Simulation summary

crystal; space group; system; functional; remark; result; measured
LiSnP; P6₃mc, no. 186; -; r2SCAN meta-GGA; -; "density 4.176 g/cm³; mean distance to the nearest neighbour 2.743 Å; lattice constant a 4.827 Å; lattice constant c 6.172 Å; mean distance from the Sn site to its 10 nearest neighbours 3.024 Å"; -
BaSn₂O₃; C2/c, no. 15; -; vdW-DF-cx; -; calculated smallest direct gap 1.625 eV; -
ZnTlAlSe₃Te; P1, no. 1; -; B3LYP; -; calculated band gap 1.6 eV; -
Li₂InScSe₃S; P1, no. 1; -; GGA-PBEsol; -; "hole mass (harmonic mean over directions) 1.089 m_e; shear modulus (Hill average) 10.36 GPa; Young's modulus (Hill average) 28.20 GPa; Poisson's ratio (Hill average) 0.361; longitudinal speed of sound in a polycrystal 3.597 km/s"; -
ScSe; P63/mmc; -; GGA-PBEsol; -; density of states within about 0.2 eV of the Fermi level 0.444 states/eV per atom; -
Ta₂ZrN₃; P6₃/mmc, no. 194; -; GGA-PBEsol; -; formation energy -1.2 eV per atom; -
Mn₂FePb; F4̄3m, no. 216; -; PBEsol+SOC; not the ground state; magnetic moment 2.2 μB per atom; -
NiAuTe; P4/nmm, no. 129; -; HSE06 hybrid DFT; -; bulk modulus 105 GPa; -
LiAgAsCl6; C2; -; GGA-PBEsol; -; bulk modulus 11 GPa; -
Hf2SSeTe2; P3m1; -; r2SCAN+D3(BJ); -; formation energy -1.3 eV per atom; -
Na₆AgAuO₂; P6̄m2, no. 187; -; GGA-PBEsol; -; lowest optical phonon at the zone centre (negative if imaginary) -34.88 cm⁻¹; -
CuSeO3; P-1; on the lattice of AgSeO3; r2SCAN+D3(BJ); doubtful: it relaxed to a cell whose proportions differ from the given one's by over 8%; magnetic moment 0.2 μB per atom; unstrained CuSeO3 (Pnma): saturation moment per atom = 0.16 μB (powder, SQUID magnetometry in 1 T)
Ti₂WCu; Fm3̄m, no. 225; -; r2SCAN meta-GGA; -; "lattice constant a 6.209 Å; density 9.520 g/cm³; mean distance to the nearest neighbour 2.689 Å"; -
V₂MoAu; P4/mmm, no. 123; -; PET-MAD-S 1.6 (machine-learned potential); -; "shear modulus (Hill average) 74.22 GPa; Young's modulus (Hill average) 195.3 GPa; elastic constant C11 257.4 GPa; elastic constant C12 131.8 GPa; elastic constant C13 149.4 GPa; elastic constant C33 216.8 GPa"; -
Sr₂Fe₂OS₂Cl₂; I4/mmm, no. 139; -; DFT-LDA; -; magnetic moment 0.9 μB per atom; -
bismuth telluride; Pnma, no. 62; -; HSE06+D3(BJ); -; calculated band gap 0.8 eV; Bi2Te3 (tellurobismuthite, R-3m): band gap = 0.15 eV
Mg₂TeSe; P4/mmm, no. 123; -; r2SCAN meta-GGA; -; "density 4.502 g/cm³; mean distance to the nearest neighbour 2.859 Å; mean distance from Se to its 6 nearest neighbours 2.866 Å; mean distance from Te to its 6 nearest neighbours 2.866 Å"; -
AgRhS₂; R3̄m, no. 166; -; HISS; -; volume 19 Å³ per atom; -
Mg3Zn3HfO8; C2/m; -; SOGGA; doubtful: it includes the strain energy of another functional's geometry; formation energy -2.2 eV per atom; -
In₄PTe₃; Pm3̄m, no. 221; -; r2SCAN meta-GGA; -; calculated band gap 0.0 eV; -
Ni3AuSn2; P-3m1; -; DFT-LDA; -; volume 14 Å³ per atom; -
Sr₂Mg₂ZnAg₃Si₄; Cm, no. 8; -; GGA-PBEsol; -; formation energy -0.3 eV per atom; -
VTaCN; P31m; -; GGA-PBEsol; -; phonon-limited resistivity at 300 K 65 μΩ cm; -
SrAgRhH₆; F4̄3m, no. 216; lattice parameters set to CaAgRhH₆ values; optB88-vdW; -; calculated band gap 2.5 eV; -